Computed values

Experiment gives GaN (P63mc) a volume of 11.52 Å³/atom (diffraction).
Task: estimate the PBE+D3(BJ) result for rock-salt gallium nitride [#225].
Answer: atomic volume 9.5 Å^3/atom

Task: estimate the r2SCAN result for MgVAsO6 [#8] (under uniaxial strain of -0.75% in the [001] direction).
Answer: atomic volume 12.2 Å^3/atom

Task: estimate the PBEsol result for Na2LiSbO4 [#187] (biaxially strained by +1% in the (0001) plane, cell otherwise fixed).
Answer: lowest optical phonon frequency at Γ (imaginary shown as negative) 94.01 cm^-1

Q: What does r2SCAN give for intermetallic PbSn [#166] (relaxed from R3m)?
A: The ΔH_f is 0.16 eV per atom.

Task: estimate the r2SCAN result for the zirconium tungsten nitride ZrWN2 [#123].
Answer: N(E) within ~0.2 eV of E_F 0.502 states/eV per atom

Q: What does PET-OMAD-S (machine-learned potential) give for Ga4AlP2As3 [#160] (biaxially strained by +0.5% in the (0001) plane)?
A: The atomic volume is 21.9 Å^3/atom.

Q: What does LDA give for In3GaSe3S [P3m1]?
A: The atomic volume is 26.4 Å^3/atom.

As measured, MnTe (Fm-3m) has a volume of 26.73 Å³/atom (diffraction).
Task: estimate the PET-OMat-S (machine-learned potential) result for manganese telluride [#194] (remark: not the ground state).
Answer: atomic volume 23.3 Å^3/atom

Task: estimate the PBEsol result for D023 Pd3Tl (biaxially strained by +1.5% in the (110) plane, cell otherwise fixed).
Answer: ΔE vs. the undeformed cell 7.689 meV atom⁻¹ and mean biaxial stress (tension positive) 4.940 GPa

Task: estimate the SCAN result for ZrGa3 [I4/mmm].
Answer: ΔH_f -0.57 eV per atom

Task: estimate the LAK result for W2SiGe [C2/m].
Answer: N(E) within ~0.2 eV of E_F 0.594 states/eV per atom and Fermi-surface average of v_F 6.988 10⁵ m/s

Task: estimate the LDA result for chalcopyrite copper gallium diselenide (biaxially strained by +1.5% in the (001) plane).
Answer: ΔE vs. the undeformed cell 2.548 meV atom⁻¹ and mean biaxial stress (tension positive) 1.308 GPa

Q: What does HSE06@PBE give for Na4Au2SbAs [#38] (biaxially strained by +1.5% in the (100) plane, cell otherwise fixed)?
A: The calculated minimum direct band gap is 0.761 eV.

Task: estimate the r²SCAN+rVV10+SOC result for trigonal tellurium [#152] (at 8 GPa) (remark: doubtful).
Answer: lowest optical phonon frequency at Γ (imaginary shown as negative) 84.69 cm^-1

Task: estimate the PBE+D3(BJ) result for WMoS3Se [#156] (biaxially strained by +1.2% in the (0001) plane).
Answer: calculated E_gap 0.72 eV

Experiment gives unstrained MgSiN2 (wurtzite-derived orthorhombic, Pna21) a highest zone-centre phonon of 1026 cm⁻¹ (powder, Raman).
Task: estimate the PBEsol result for chalcopyrite MgSiN2 [I-42d] (+2% uniaxial strain along [110]) (remark: without LO-TO splitting).
Answer: top zone-centre optical mode 862 cm^-1